Computed values

With DFT (PBEsol), we obtain for half-Heusler LiCdAs a lattice constant a of 6.240 Å, a density of 5.311 g/cm³ and a mean distance to the nearest neighbour of 2.702 Å. With r2SCAN meta-GGA, we obtain for wurtzite CdSe in P63mc a lattice constant a of 4.343 Å, a lattice constant c of 7.084 Å, a density of 5.492 g/cm³, a mean distance to the nearest neighbour of 2.657 Å, a shortest distance from Cd to its first shell of neighbours of 2.657 Å and a longest distance from Cd to its first shell of neighbours of 2.662 Å. Experiment gives CdSe (P63mc) a = 4.299, c = 7.011 Å (wurtzite) and a density of 5.66 g/cm³ (cadmoselite, wurtzite type, X-ray density). Calculations on L12 Ni3Fe with r2SCAN meta-GGA yield a lattice constant a of 3.514 Å, a density of 8.876 g/cm³, a mean distance to the nearest neighbour of 2.485 Å, a shortest distance from Fe to its first shell of neighbours of 2.485 Å and a longest distance from Fe to its first shell of neighbours of 2.485 Å. As measured, it has a = 3.552 Å (ordered Cu3Au type). With r2SCAN+rVV10, we obtain for tin sesquisulfide in #12 a lattice constant a of 6.668 Å, a lattice constant b of 3.850 Å, a lattice constant c of 9.260 Å, a density of 4.801 g/cm³, a mean distance to the nearest neighbour of 2.644 Å and a β of the conventional cell of 103.8 °. In the lab, Sn2S3 (ottemannite, Pnma) shows a density of 4.87 g/cm³ (synthetic). With r2SCAN meta-GGA, we obtain for Mg2HgZn2S5 in #160 a lattice constant a of 3.955 Å, a lattice constant c of 48.79 Å, a density of 4.072 g/cm³ and a mean distance to the nearest neighbour of 2.398 Å. With r2SCAN meta-GGA, we obtain for Nb2VMn3 in #123 a lattice constant a of 2.989 Å, a lattice constant c of 8.980 Å, a density of 8.312 g/cm³, a mean distance to the nearest neighbour of 2.575 Å, a shortest distance from Mn to its first shell of neighbours of 2.534 Å and a longest distance from Mn to its first shell of neighbours of 3.092 Å. With r2SCAN meta-GGA, we obtain for rhombohedral LAO in #167 a lattice constant a of 5.368 Å, a lattice constant c of 13.11 Å, a density of 6.513 g/cm³, a mean distance to the nearest neighbour of 2.027 Å and a mean distance from Al to its 6 nearest neighbours of 1.903 Å. Measurements on it find a = 3.78 Å (perovskite) and a density of 6.51 g/cm³ (pseudocubic perovskite, single crystal, 298 K). Calculations on In2AlAs2Sb in #119 (at 3 gigapascals) with r2SCAN meta-GGA yield a lattice constant a of 4.258 Å, a lattice constant c of 17.98 Å, a density of 5.382 g/cm³, a mean distance to the nearest neighbour of 2.564 Å, a shortest distance from As to its first shell of neighbours of 2.471 Å and a longest distance from As to its first shell of neighbours of 2.616 Å. Calculations on dicobalt boride in #140 with r2SCAN meta-GGA yield a lattice constant a of 4.920 Å, a lattice constant c of 4.260 Å, a density of 8.289 g/cm³ and a mean distance to the nearest neighbour of 2.116 Å. In experiments on it, a = 5.014, c = 4.215 Å and the density is 8100 kg/m³. Calculations on ScZrAuZn in P4mm with r2SCAN meta-GGA yield a lattice constant a of 3.339 Å, a lattice constant c of 6.797 Å, a density of 8.734 g/cm³ and a mean distance to the nearest neighbour of 2.874 Å. Calculations on CsRb2InBr4 in #10 with r2SCAN meta-GGA yield a lattice constant a of 8.499 Å, a lattice constant b of 4.921 Å, a lattice constant c of 8.537 Å, a density of 3.640 g/cm³, a mean distance to the nearest neighbour of 3.439 Å and a β of the conventional cell of 109.4 °. With r2SCAN meta-GGA, we obtain for Ca6PtO8 in #225 a lattice constant a of 9.444 Å, a density of 4.444 g/cm³ and a mean distance to the nearest neighbour of 2.232 Å. Calculations on Ag5Sn in C2 with r2SCAN meta-GGA yield a lattice constant a of 8.908 Å, a lattice constant b of 5.104 Å, a lattice constant c of 5.683 Å, a density of 9.984 g/cm³, a mean distance to the nearest neighbour of 2.931 Å and a β of the conventional cell of 122.1 °. Calculations on 1T-Li2NiO2 with r2SCAN meta-GGA yield a lattice constant a of 3.089 Å, a lattice constant c of 5.000 Å, a density of 4.203 g/cm³ and a mean distance to the nearest neighbour of 1.935 Å. In the lab, Li2NiO2 (P-3m1) shows a = 3.095, c = 5.07 Å (powder neutron diffraction). With r2SCAN meta-GGA, we obtain for PbCdSn2Se4 in #12 a lattice constant a of 13.95 Å, a lattice constant b of 4.245 Å, a lattice constant c of 7.404 Å, a density of 6.723 g/cm³, a mean distance to the nearest neighbour of 2.885 Å and a β of the conventional cell of 100.5 °. With r2SCAN meta-GGA, we obtain for Ru5Pt in #189 a lattice constant a of 4.706 Å, a lattice constant c of 4.304 Å, a density of 14.09 g/cm³ and a mean distance to the nearest neighbour of 2.658 Å.